Simulation summary

Calculations on YPt3Al2 [Imma] with r2SCAN yield a V/N of 17.4 Å^3/atom.

With r2SCAN, we obtain for Zr3Tc2Tl [P4/mmm] a V/N of 19.4 Å^3/atom.

Calculations on TaNi15Si24 [P3m1] with r2SCAN yield a V/N of 13.2 Å^3/atom.

With r2SCAN, we obtain for Pb2SiO6 [C2/c] a V/N of 13.1 Å^3/atom.

Calculations on Nb2Te2Se [P21/m] with r²SCAN+rVV10 yield a V/N of 23.2 Å^3/atom.

With r2SCAN, we obtain for Cr23C6-type Fe23B6 [Fm-3m] a V/N of 10.4 Å^3/atom. In the lab, it shows a volume of 10.74 Å³/atom (diffraction).

With r2SCAN, we obtain for Nb4Rh4P4H [Pm] (treated as non-magnetic) a V/N of 13.3 Å^3/atom.

With r2SCAN, we obtain for Ba3Sc2O6 [I4/mmm] a V/N of 16.8 Å^3/atom.